At the PBE+D3(BJ) level, Al4Se3S [P3m1] shows a volume per atom of 23.7 Å³/atom.
According to PBEsol, tetragonal Zr₄CP₄ [I4/mmm, tetragonal] (+1.5% biaxial strain in the (001) plane) has a lattice strain perpendicular to the (001) planes of -1.887 %.
At the r2SCAN+rVV10 level, a two-dimensional (2D) nanosheet of BiSb₃S₆ (remark: doubtful) shows an ionisation energy of 6.21 eV.
According to PBEsol, gamma-calcium orthosilicate [Pnma, orthorhombic] (-3% biaxial strain in the (001) plane) has a hole eff. mass (directional harmonic avg.) of 3.182 m_0, an E_strain of 13.58 meV per atom and an average in-plane normal stress (+ tensile, − compressive) of -5.241 GPa.
At the r2SCAN level, cubic YB₆ (yttrium hexaboride) [Pm3̄m, cubic] shows a lowest zone-center optical phonon frequency (negative if imaginary) of 116.2 cm^-1.
According to PBEsol, cubic europium titanium oxide has an E_form of -3.30 eV per atom.
At the PBE level, rhombohedral In₃GaPAs₃ [R3m, rhombohedral] shows a volume per atom of 27.4 Å³/atom.
At the LDA level, GeSiO4 [C2] (-1% uniaxial strain along [001]) shows an average electron effective mass of 0.62 m_0.
At the PBE level, orthorhombic PbSnSSe [Pmm2, orthorhombic] shows an E_form of -0.48 eV per atom.
According to PBEsol, cubic Ba₂ZrSnO₆ [Fm3̄m, cubic] has a bulk modulus K of 159 GPa.
At the r2SCAN level, orthorhombic BaSnO₂ [Pma2, orthorhombic] (remark: doubtful: it includes the strain energy of another functional's geometry) shows an E_form of -2.12 eV per atom.
According to r2SCAN+rVV10, hexagonal GaN (gallium mononitride) [P6₃/mmc, hexagonal] has a volume per atom of 15.2 Å³/atom. In the lab, GaN (P63mc) shows a volume of 11.52 Å³/atom (diffraction).
At the SevenNet-l3i5 (machine-learned potential) level, monoclinic Sr₄AsNbO₈ [C2/m, monoclinic] (remark: without LO-TO splitting) shows an ω_max(Γ) of 639 cm^-1.
According to PBE, orthorhombic Sc₃W₃Sb₂ [Amm2, orthorhombic] (at 2 GPa) has an a-axis lattice constant of 4.908 Å, a lattice parameter b of 6.061 Å, a cell parameter along the c axis of 10.18 Å, a calculated density of 10.20 g cm⁻³, an average nearest-neighbor distance of 2.820 Å and a mean first-shell distance ⟨R⟩ for the Sb site of 3.100 Å.
At the r2SCAN level, monoclinic PtNi₇Ge₇Si [Cm, monoclinic] (+0.8% biaxial strain in the (001) plane) shows a density of states N(E) averaged over approximately EF ± 0.4 eV of 0.309 states/eV per atom, an E_strain of 1.159 meV per atom and an average in-plane normal stress (+ tensile, − compressive) of 1.380 GPa.
According to LAK, B2 ruthenium monoaluminide [Pm3̄m, cubic] (on the lattice of RuGa) has a density of states N(E) averaged over approximately EF ± 0.2 eV of 0.834 states/eV per atom and an average Fermi velocity of 5.398 10⁵ m/s.
According to PBEsol, MnP-type iron(III) phosphide [Pnma, orthorhombic] (+4.5% shear strain between [100] and [001]) has a calculated band-gap energy of 0.00 eV.
At the PBEsol level, CuCd [Pm-3m] (+1% biaxial strain in the (001) plane) (remark: without LO-TO splitting) shows an ω_max(Γ) of 168 cm^-1.
At the PET-OMAD-S+D3(BJ) (machine-learned potential) level, chalcopyrite BeSnAs₂ [I4̄2d, tetragonal] (-0.5% uniaxial strain along [110]) (remark: without LO-TO splitting) shows an ω_max(Γ) of 563 cm^-1.
At the PBE level, rhombohedral HgCd₂Zn₂S₅ [R3m, rhombohedral] (+2% biaxial strain in the (0001) plane) shows a volume per atom of 24.4 Å³/atom.
According to PBEsol, rhombohedral HfZr₂TiSe₈ [R3m, rhombohedral] (at 6 GPa) has a density of states N(E) averaged over approximately EF ± 0.4 eV of 0.411 states/eV per atom.
At the PBE+rVV10L level, cubic TiMoCo₄ [F4̄3m, cubic] shows a density of states N(E) averaged over approximately EF ± 0.2 eV of 1.753 states/eV per atom.
At the PBEsol level, WPO5 [Pnma] (+2% uniaxial strain along [010]) shows an a-axis lattice constant of 11.19 Å, a lattice parameter b of 5.430 Å, a cell parameter along the c axis of 6.575 Å, a calculated density of 4.903 g cm⁻³, an average nearest-neighbor distance of 1.627 Å and a shortest O–neighbor distance in the first coordination shell of 1.526 Å. In the lab, WPO5 (Pnma) shows a = 11.188, b = 5.228, c = 6.558 Å (single crystal, single-crystal X-ray diffraction at room temperature, on the paper's own axes).
According to PET-OMat-S (machine-learned potential), orthorhombic WMo₃Ni₂Pt₂ [Pmm2, orthorhombic] has a volume per atom of 14.4 Å³/atom.
According to PBE, ZrO2 [Pca21] has a volume per atom of 11.6 Å³/atom. When ZrO2 (Pca21) is measured, the volume is 11.28 Å³/atom (diffraction).
At the RPBE+D3(BJ) level, trigonal Ga₂AlAs₃ [P3m1, trigonal] (-2.25% biaxial strain in the (0001) plane) shows a calculated band-gap energy of 0.97 eV.
According to PBE+U, rhombohedral Cs₄SrNi₃F₁₂ [R3̄m, rhombohedral] has a volume per atom of 18.3 Å³/atom.
At the r2SCAN level, chalcopyrite AgInS2 [I-42d] (-1% biaxial strain in the (110) plane) shows a volume per atom of 24.4 Å³/atom. When unstrained AgInS2 (I-42d) is measured, the volume is 24.16 Å³/atom (diffraction).
According to PBEsol, GdLaRu4Si4 [Cmmm] (+1% biaxial strain in the (010) plane) has a volume per atom of 17.1 Å³/atom.
According to PBEsol, 4H-carbon (+0.8% uniaxial strain along [0001]) (remark: doubtful) has a birefringence (ne − no) of 0.066. When unstrained C (graphite, P63/mmc) is measured, the size of the birefringence is 0.5 (single crystal).
At the optB86b-vdW level, MgSO [R3m] (-0.8% biaxial strain in the (0001) plane) shows an E_strain of 1.072 meV per atom and an average in-plane normal stress (+ tensile, − compressive) of -1.296 GPa.
According to LDA, monoclinic Ga₄As₃P [Cm, monoclinic] (-1% biaxial strain in the (001) plane) has a volume per atom of 21.3 Å³/atom.